compound & space group & case & functional & remark & result & lab value \\
\hline
AgRbSn2O3 & R-3m & - & MACE-MPA-0 (machine-learned potential) & - & lowest optical phonon at the zone centre (negative if imaginary) -161.1 cm⁻¹ & - \\
Ti2Cu7 & Fmmm, #69 & - & EAM (force field) & without LO-TO splitting & highest zone-center phonon frequency 368 cm⁻¹ & - \\
Sc2SbS & R-3m, #166 & - & GAM & - & formation energy -0.84 eV per atom & - \\
Hf2InTe4 & P2/m, #10 & - & GGA-PBEsol & - & density of states within about 0.2 eV of the Fermi level 0.417 states/eV per atom & - \\
CsCrSO6 & P312, #149 & in the unit cell of CsMoSO6 & mBEEF & - & largest spin moment on one atom 1.383 μB & - \\
AuGeSb & F-43m, #216 & - & WC & - & density of states within about 0.2 eV of the Fermi level 0.281 states/eV per atom; mean Fermi velocity 8.008 10⁵ m/s & - \\
NaLiGe2Cl6 & R3 & - & HSE & - & mean electron effective mass 0.88 electron masses & - \\
chalcopyrite silver indium sulfide & - & -0.5% [110] uniaxial strain & HSE & - & lattice constant a 5.896 Å; lattice constant c 11.39 Å; density 4.812 g/cm³; mean distance to the nearest neighbour 2.499 Å; shortest distance from S to its first shell of neighbours 2.474 Å; longest distance from S to its first shell of neighbours 2.576 Å & unstrained AgInS2 (chalcopyrite, I-42d): a = 5.828, c = 11.19 Å (298 K, low-temperature form), density = 5 g/cm³ (X-ray) \\
BeCdHgTe3 & P3m1, #156 & - & r²SCAN & - & density 6.279 g/cm³; mean distance to the nearest neighbour 2.644 Å; lattice constant a 4.429 Å; lattice constant c 10.97 Å; mean distance from the Te site to its first shell of neighbours 2.706 Å & - \\
V8Ga4BC3 & R3m, #160 & +0.8% (0001) biaxial strain & GGA-PBEsol & - & volume 11.9 Å³ per atom & - \\
Hf2WSi3C6 & P3m1, #156 & - & PET-OMat-S (machine-learned potential) & - & lowest optical phonon at the zone centre (negative if imaginary) 34.95 cm⁻¹ & - \\
wolframite-type NiMoO4 & P2/c & at 5 GPa & mTASK & - & largest spin moment on one atom 1.722 μB & NiMoO4 (C2/m) at ambient pressure: ordered moment = 1.62 μB (for Ni, 1.5 K, neutron powder diffraction) \\
AlMo5 & Cmmm, #65 & -0.75% (010) biaxial strain & PET-OMat-S (machine-learned potential) & - & energy relative to the unstrained cell 1.795 meV/atom; mean in-plane stress, positive in tension -2.439 GPa & - \\
Ta6AgAu & Pm-3, #200 & - & EAM (force field) & - & bulk modulus 175 GPa & - \\
InAl5As3P3 & P3m1 & - & MS1 & - & volume 22.7 Å³ per atom & - \\
Sc3In3SnSe8 & R-3m, #166 & under 2 GPa pressure & r²SCAN & - & density of states within about 0.4 eV of the Fermi level 0.195 states/eV per atom & - \\
ZnRhSi2 & P4/nmm, #129 & - & PET-OMAD-S (machine-learned potential) & - & formation energy -0.34 eV per atom & - \\
AuAg4Zn4 & I4/mmm, #139 & - & mBEEF & - & density of states within about 0.2 eV of the Fermi level 0.271 states/eV per atom & - \\
SrCu2PbSb2 & P-3m1, #164 & - & PET-MAD-S 1.6 (machine-learned potential) & - & shear modulus (Hill average) 30.88 GPa; Young's modulus (Hill average) 77.15 GPa; elastic constant C11 110.0 GPa; elastic constant C12 43.08 GPa; elastic constant C13 26.88 GPa; elastic constant C33 67.05 GPa & - \\
wurtzite GaAs & P63mc & +1.8% shear strain between [0001] and [1-100] & r2SCAN+D4 & - & onset of strong absorption (10 per μm) 2.439 eV; reflectance at 589 nm 34.35 %; refractive index at 589 nm 3.818; extinction coefficient at 589 nm 0.219; refractive index at 193 nm 1.400; extinction coefficient at 193 nm 2.858 & unstrained GaAs (zincblende, F-43m): refractive index = 3.3 (300 K) \\
lead metatantalate (PbTa2O6) & P-31m, #162 & - & HSE & - & calculated band gap 3.93 eV & - \\
ZrSiTe & - & sheet, +3% uniaxial strain along a shortest lattice vector, other dimensions held & GGA-PBEsol & - & work function 4.80 eV & - \\
LaFCl2 & R3m & +1.5% uniaxial strain along [1-100] & r2SCAN+D3(BJ) & doubtful: two programs disagree under rev-vdW-DF2 & calculated band gap 4.70 eV & - \\
MoPt12 & Im-3, #204 & - & PET-OMat-S (machine-learned potential) & - & longitudinal speed of sound in a polycrystal 3.881 km/s; transverse speed of sound in a polycrystal 1.619 km/s; elastic Debye temperature 215.8 K & - \\
ordered Si0.5Sn0.5 & P3m1, #156 & - & WC & doubtful: the gap is so narrow that the bands may be crossed or inverted & calculated band gap 0.03 eV & - \\
Ti3TaC3 & Cmcm, #63 & - & GGA-PBEsol & without LO-TO splitting & highest zone-center phonon frequency 686 cm⁻¹ & - \\
Mn2CoS2O4 & Cm, #8 & +1.6% [010] uniaxial strain & DFT-LDA & - & density of states within about 0.2 eV of the Fermi level 0.420 states/eV per atom; spin polarisation near the Fermi level 72.35 %; largest spin moment on one atom 2.675 μB & - \\
Ni3Fe & Pmmn & -2% biaxial strain in the (001) plane & HSE & - & net magnetic moment 1.36 μB per atom & unstrained Fe0.25Ni0.75 (Pm-3m): saturation moment per atom = 1.22 μB (single crystal, 300 K, atomically ordered, volume magnetization) \\
Ca4Zn2As2BiSb & Cm, #8 & - & GGA-PBEsol & - & formation energy -0.85 eV per atom & - \\
Ga4TeSe3 & P63mc & +1.5% uniaxial strain along [1-100], other dimensions held & DFT-LDA & doubtful: the gap is so narrow that the bands may be inverted & mean electron effective mass 0.06 electron masses & - \\
Fe5CoPd2Ni2 & P4/mmm, #123 & +2% (001) biaxial strain & GGA-PBEsol & - & strain normal to the (001) plane -2.635 % & - \\
TaW3S4Se4 & Imm2, #44 & - & HSE06+D3(BJ) & - & calculated band gap 0.00 eV & - \\